DFT results

In experiments on WTe2 (Pmn21), the work function is 4.9 eV ((001) face, laser ARPES). We ran rVV10 on a sheet of WTe2 in Pmn21 (1 layer) and found that its E_vac − E_F is 4.48 eV.

We ran DFT-PBE on a (0001)-oriented surface of beta-tin nitride (5.2 Å slab) and found that its E_vac − E_F is 5.79 eV.